Simulation summary

When cubic HgF2 is calculated with HSE06+D3, the atomic volume is 14.1 Å3/atom. In the lab, HgF2 (Fm-3m) shows a volume of 14.17 Å³/atom (diffraction).
We ran PBE on CrOCl (Pmmn) and found that its ΔH_f is -1.60 eV atom⁻¹. Experiment gives it a formation enthalpy of -566.47 kJ/mol, or -1.957 eV/atom (298 K).
We ran PBEsol on RhPb (P6/mmm) and found that its atomic volume is 20.6 Å3/atom. In experiments on it, the volume is 20.61 Å³/atom (diffraction).
We ran PBE on α-BeH2 (Ibam) and found that its atomic volume is 7.9 Å3/atom. When it is measured, the volume is 8.09 Å³/atom (diffraction).
When ZnSc2S4 thiospinel (single point on the r2SCAN geometry) is calculated with G₀W₀@HSE06, the calculated VBM–CBM gap is 2.28 eV. Experiment gives ZnSc2S4 (Fd-3m) a band gap of 2.1 eV (spinel).
When chalcopyrite ZnSiAs2 is calculated with HSE06+D3, the calculated VBM–CBM gap is 1.70 eV. Experiment gives it a band gap of 1.7 eV (chalcopyrite, 298 K).
When iseite (Mn2Mo3O8) is calculated with optB86b-vdW, the ΔH_f is -1.96 eV atom⁻¹.
When tremolite (Ca2Mg5Si8O22(OH)2) is calculated with r2SCANh, the a-axis lattice constant is 9.830 angstrom, the cell length b is 17.996 angstrom, the cell parameter along the c axis is 5.268 angstrom and the lattice parameter β is 104.70 deg.